Calculated properties

| formula | symmetry | system | theory | calculated bandgap energy [eV] | measured |
|---|---|---|---|---|---|
| Ta2NbMo3 | P4/mmm | (110) surface, 6.8 Å film | HSE06 | 0.00 | - |
| monoclinic Ga₃NAsSb | Cm, no. 8 | (010) facet, 3.8 Å film | MGGAC | 2.27 | - |
| rhombohedral AlBN₂ | R3m, no. 160 | (11-20) facet, 7.1 Å film | sX-LDA | 3.02 | - |
| orthorhombic CsKPt₂O₄ | Amm2, no. 38 | (010) facet, 5.1 Å film | r²SCAN | 0.00 | - |
| monoclinic Ca₄AgPd₃Zn₂ | C2, no. 5 | - | r²SCAN+SOC | 0.00 | - |
| tetragonal CaY₅Ru₄ | P4/mmm, no. 123 | - | HSE06 | 0.00 | - |
| monoclinic TiCr₂Te₆ | C2/m, no. 12 | - | HSE06 | 0.00 | - |
| tetragonal MgY₂Ag | P4/mmm, no. 123 | (110) facet, 5.2 Å film | HISS | 0.00 | - |
| orthorhombic LiZnCl₃ | Cmc2₁, no. 36 | two-dimensional (2D) nanosheet, 1 layer | HSE06+D3(BJ) | 6.31 | - |
| monoclinic NbWMo₂C₂ | P2₁, no. 4 | (001) facet, 12.1 Å film | HSE06 | 0.00 | - |
| tetragonal FeZn₂ | I4₁/amd, no. 141 | (001) facet, 5.4 Å film | PBEsol | 0.00 | - |
| La8As3PSe4 | C2 | - | HSE06 | 0.00 | - |
| rhombohedral CoPd₃Se₆ | R-3, no. 148 | - | r²SCAN | 0.00 | - |
| monoclinic La₃Y₃P₂S₄ | Cm, no. 8 | - | N12 | 0.00 | - |
| monoclinic cadmium metastannate | P2₁/m, no. 11 | (010) facet, 11.4 Å film | HSEsol | 2.23 | bulk CdSnO3 (Pnma): band gap 3.0 eV (powder) |
| monoclinic Ga₂TaNbO₈ | P2, no. 3 | - | B3PW91 | 5.18 | - |